Calculated properties

Task: estimate the PBE result for GaAlN2 (space group No. 156).
Answer: volume 11.2 Å³ per atom

Q: What does SevenNet-0 (machine-learned potential) give for SrPbSn2O6 (space group I-42m) (-1.5% uniaxial strain along [110])?
A: The volume is 13.8 Å³ per atom.

Task: estimate the PBEsol result for NbSb2O6 (space group Pbca).
Answer: volume 13.6 Å³ per atom

Q: What does r²SCAN+D3(BJ) give for BaSnO2Se (space group No. 123)?
A: The volume is 19.0 Å³ per atom.

Task: estimate the PET-MAD-S 1.6 (machine-learned potential) result for Al2Ga2PSb3 (space group No. 38).
Answer: volume 26.8 Å³ per atom

Task: estimate the LDA result for iron arsenic sulfide (FeAsS) (space group No. 14) (remark: doubtful).
Answer: volume 13.8 Å³ per atom
As measured, FeAsS (P21/c) has a volume of 14.62 Å³/atom (diffraction).

Q: What does rVV10 give for Ge2SbInSe5 (space group P3m1)?
A: The volume is 25.7 Å³ per atom.

Q: What does LDA give for trigonal tellurium (space group No. 152)?
A: The volume is 31.3 Å³ per atom.
In the lab, it shows a volume of 33.77 Å³/atom (diffraction).

Task: estimate the GFN1-xTB (tight binding) result for WMoS2Se2 (space group No. 156) (at 1 GPa).
Answer: volume 17.8 Å³ per atom

Q: What does PBE give for Ag5CuSb2 (space group No. 25)?
A: The volume is 19.1 Å³ per atom.

Task: estimate the PBE result for γ-copper(I) chloride (+3% uniaxial strain along [110]).
Answer: volume 20.1 Å³ per atom
Experimentally, unstrained CuCl (F-43m) has a volume of 19.90 Å³/atom (diffraction).

Task: estimate the LDA result for CoNiGe2 (space group Pmc21) (+0.5% uniaxial strain along [010]).
Answer: volume 12.6 Å³ per atom

Task: estimate the WC result for Ni2CuInSb (space group No. 156).
Answer: volume 15.8 Å³ per atom

Q: What does PBEsol give for W3GeSi5 (space group No. 42) (+4.5% biaxial strain in the (001) plane)?
A: The volume is 14.7 Å³ per atom.

Q: What does PBE+D3 give for rock-salt magnesium selenide (space group No. 225)?
A: The volume is 20.7 Å³ per atom.

Task: estimate the PBE+D3(BJ) result for 1T-SnSSe (at 1 GPa).
Answer: volume 23.3 Å³ per atom

Task: estimate the PET-OMat-S (machine-learned potential) result for Sr2TiIrS6 (space group No. 87).
Answer: volume 21.0 Å³ per atom

Task: estimate the LDA result for Al3AsSb2 (space group No. 156) (+1.5% biaxial strain in the (11-20) plane).
Answer: volume 26.9 Å³ per atom

Task: estimate the LDA result for MnIn2TiO6 (space group No. 187).
Answer: volume 11.4 Å³ per atom

Q: What does PBEsol give for Ba2SrTi3O9 (space group No. 65) (-1.5% biaxial strain in the (001) plane)?
A: The volume is 12.1 Å³ per atom.

Q: What does SevenNet-0+D3(BJ) (machine-learned potential) give for Sb2OSe2 (space group No. 129) (-2% uniaxial strain along [100])?
A: The volume is 22.0 Å³ per atom.

Task: estimate the PW91 result for B2 YRh (space group No. 221) (at 2 GPa).
Answer: volume 19.8 Å³ per atom
Experiment gives YRh (Pm-3m) at ambient pressure a volume of 19.77 Å³/atom (diffraction).

Q: What does r²SCAN give for GaB2As3 (space group No. 44) (+1% biaxial strain in the (001) plane)?
A: The volume is 16.6 Å³ per atom.

Q: What does MS2 give for cubic zirconia (space group No. 225)?
A: The volume is 10.9 Å³ per atom.
As measured, it has a volume of 11.34 Å³/atom (diffraction).